{"formula": "W2IrNi", "sg": "Pmmm", "xc": "r2SCAN meta-GGA", "V/N [Å³ per atom]": 14}
{"formula": "AgInSTe", "sg": "P1", "xc": "DFT (PBE)", "remark": "doubtful: the gap is so narrow that the bands may be crossed or inverted", "calculated minimum direct energy gap [eV]": 0.052}
{"formula": "silicon dioxide (SiO2)", "sg": "I41/amd", "case": "-1.6% uniaxial deformation along [100]", "xc": "DFT (PBE)", "lattice parameter c [Å]": 8.585, "ρ [g/cm3]": 3.793, "mean NN distance [Å]": 1.772, "shortest bond length from Si to its first coordination sphere [Å]": 1.771, "longest Si–neighbour distance in the first coordination sphere [Å]": 1.803, "strain averaged over the two transverse directions [%]": 0.409, "experimental value": "unstrained SiO2 (α tridymite, C2/c): density 2270 kg/m³"}
{"formula": "AlBN2", "sg": "P3m1", "case": "+1.5% biaxial strain in the (0001) plane", "xc": "DFT (PBEsol)", "lowest optical phonon frequency at Γ (imaginary shown as negative) [cm^-1]": 301.7, "⟨ε_∞⟩": 4.946}
{"formula": "Au5HCl4", "sg": "I4/mmm", "case": "at 3 GPa", "xc": "r2SCAN+D3(BJ)", "cell length a [Å]": 10.16, "lattice parameter c [Å]": 4.092, "ρ [g/cm3]": 8.873, "mean NN distance [Å]": 2.172, "shortest bond length from Cl to its first coordination sphere [Å]": 2.415, "longest Cl–neighbour distance in the first coordination sphere [Å]": 2.415}
{"formula": "TaRuRhCo", "sg": "Pmmm", "case": "at 7.5 GPa", "xc": "r2SCAN meta-GGA", "calculated band gap [eV]": 0.0}
{"formula": "aluminium sulphide (Al2S3)", "sg": "R-3c", "case": "(0001) plane strained biaxially by +3%, remaining dimensions unchanged", "xc": "SevenNet-l3i5 (machine-learned potential)", "lowest optical phonon frequency at Γ (imaginary shown as negative) [cm^-1]": 156.3}
{"formula": "bismuth orthovanadate (BiVO4)", "sg": "P4/nbm", "xc": "DFT (PBEsol)", "V/N [Å³ per atom]": 12, "experimental value": "BiVO4 (Pbcn): volume 13.44 Å³/atom (diffraction)"}
{"formula": "RuAg3", "sg": "Cmmm", "xc": "DFT (PBEsol)", "electronic DOS in a window of about ±0.2 eV centered on the Fermi energy [states/eV per atom]": 0.758, "Fermi velocity averaged over the Fermi surface [10⁵ m/s]": 4.554, "DOS spin polarization near E_F [%]": -8.67, "largest local spin magnetic moment μ_spin [μB]": 0.697}
{"formula": "ordered PbS0.4Se0.6", "sg": "R-3m", "xc": "DFT (PBEsol)", "calculated band gap [eV]": 0.3}
{"formula": "hexagonal tripotassium bismuthide", "sg": "P63/mmc", "xc": "MS2", "remark": "doubtful: it includes the strain energy of another functional's geometry", "E_f [eV per atom]": -0.4, "experimental value": "formation enthalpy -226.4 kJ/mol"}
{"formula": "FeRu", "sg": "Pm-3m", "case": "(001) plane strained biaxially by +2%, remaining dimensions unchanged", "xc": "CHGNet 0.3.0 (machine-learned potential)", "strain energy E_s [meV/atom]": 7.882, "average of the two in-plane principal stresses (tension taken as positive) [GPa]": 5.196}
{"formula": "tetragonal thallium monoselenide", "sg": "I4/mcm", "xc": "DFT (PBE)", "incompressibility [GPa]": 21, "experimental value": "bulk modulus 26.8 GPa (TlSe type (TlSe I), polycrystal, 298 K, high-pressure X-ray diffraction)"}
{"formula": "AgSe3", "sg": "Im-3m", "xc": "PET-OMat-S (machine-learned potential)", "E_f [eV per atom]": 0.0}
{"formula": "Ge2Bi2S5", "case": "two-dimensional structure", "xc": "DFT-LDA", "electron affinity χ [eV]": 5.2}
{"formula": "NbW3Se8", "sg": "P-6m2", "xc": "DFT-LDA", "electronic DOS in a window of about ±0.4 eV centered on the Fermi energy [states/eV per atom]": 0.223}